First-principles data

We ran PET-MAD-S 1.6 (machine-learned potential) on WMo [#65] and found that its energy of formation is 0.0 eV/atom.
When HfTa$_2$Nb$_2$N$_5$ [#107] is calculated with WC (remark: doubtful: it includes the strain energy of another functional's geometry), the energy of formation is -1.3 eV/atom.
When SrPbBi$_4$O$_8$ [#38] is calculated with r2SCAN (remark: doubtful: it includes the strain energy of another functional's geometry), the energy of formation is -1.4 eV/atom.
We ran PBEsol on AlB$_6$N$_4$P$_3$ [#8] and found that its energy of formation is -0.5 eV/atom.
We ran PBEsol on InSc$_2$N$_3$ [#71] (remark: doubtful: it includes the strain energy of another functional's geometry) and found that its energy of formation is -1.3 eV/atom.
We ran r2SCAN on TaNb$_3$P$_4$ [#5] and found that its energy of formation is -1.1 eV/atom.
We ran MACE-MPA-0 (machine-learned potential) on In6Se [R-3m] and found that its energy of formation is 0.0 eV/atom.
We ran r2SCAN on LaYO$_3$ (lanthanum yttrium oxide) [#156] (remark: doubtful: it includes the strain energy of another functional's geometry) and found that its energy of formation is -3.7 eV/atom.
We ran PBE+D3(BJ) on SbI$_3$ (antimony triiodide) [#162] and found that its energy of formation is -0.7 eV/atom. In experiments on SbI3 (R-3), the formation enthalpy is -100.4 kJ/mol (298 K).
When CuFeSeTe [#25] is calculated with MACE-MPA-0 (machine-learned potential) (remark: doubtful: it includes the strain energy of another functional's geometry), the energy of formation is -0.1 eV/atom.
When LuGa$_2$AlO$_6$ [#8] is calculated with SevenNet-l3i5+D3(BJ) (machine-learned potential) (remark: doubtful: it relaxed to a cell whose proportions differ from the given one's by over 8%), the energy of formation is -2.6 eV/atom.
We ran PBE on NiSi2 [Fm-3m] and found that its energy of formation is -0.3 eV/atom. When it is measured, the formation enthalpy is -86.5 kJ/mol, or -0.299 eV/atom (298 K).
We ran PBEsol on BaSrHfTiO$_6$ [#216] and found that its energy of formation is -3.4 eV/atom.
We ran PBEsol on PdCoSi [#189] (remark: doubtful: it includes the strain energy of another functional's geometry) and found that its energy of formation is -0.5 eV/atom.
We ran r2SCAN on Ag2ZnSiS4 [I-42m] and found that its energy of formation is -0.6 eV/atom.
We ran r²SCAN+D3(BJ) on YSc$_2$AlN$_4$ [#139] and found that its energy of formation is -1.8 eV/atom.
We ran PBE on cubic perovskite lead metastannate [#221] and found that its energy of formation is -1.3 eV/atom.
We ran PBE on La$_3$ScAg$_4$ [#229] and found that its energy of formation is -0.2 eV/atom.
When ScIn$_3$O$_6$ [#146] is calculated with LDA, the energy of formation is -2.4 eV/atom.
When MgZnSe$_2$ [#156] is calculated with MACE-MPA-0+D3(BJ) (machine-learned potential), the energy of formation is -1.0 eV/atom.
We ran PBE+D3(BJ) on Al$_4$N$_3$P [#187] and found that its energy of formation is -0.1 eV/atom.
We ran PBE+D4 on gamma-gallium selenide and found that its energy of formation is -0.5 eV/atom. Experimentally, GaSe (phase not stated) has a formation enthalpy of -161.2 kJ/mol.
When Hf3CN2 [Immm] is calculated with PET-OMat-S (machine-learned potential), the energy of formation is -1.6 eV/atom.
We ran PBEsol on Hg$_3$Se$_2$Te [#156] and found that its energy of formation is -0.2 eV/atom.
When MgSnAs2 [P3m1] is calculated with SCAN, the energy of formation is -0.3 eV/atom.
We ran LDA on HfPtS$_4$ [#10] (remark: doubtful: it includes the strain energy of another functional's geometry) and found that its energy of formation is -1.0 eV/atom.
We ran PBE on Zn3CdSnSiO8 [R3m] (remark: doubtful: it includes the strain energy of another functional's geometry) and found that its energy of formation is -1.5 eV/atom.
We ran PW91 on ZrNbN$_2$ [#123] (remark: doubtful: it includes the strain energy of another functional's geometry) and found that its energy of formation is -1.4 eV/atom.
When Sc$_3$InN$_4$ [#221] is calculated with r²SCAN+rVV10 (remark: doubtful: it includes the strain energy of another functional's geometry), the energy of formation is -1.7 eV/atom.
When Sn3HfO8 [Pmmm] is calculated with MACE-MPA-0 (machine-learned potential), the energy of formation is -2.3 eV/atom.
We ran vdW-DF-cx on Ir$_4$SiGe$_3$ [#146] (remark: doubtful: it includes the strain energy of another functional's geometry) and found that its energy of formation is -0.2 eV/atom.
We ran r2SCAN on ZrTaSi$_4$ [#3] and found that its energy of formation is -0.5 eV/atom.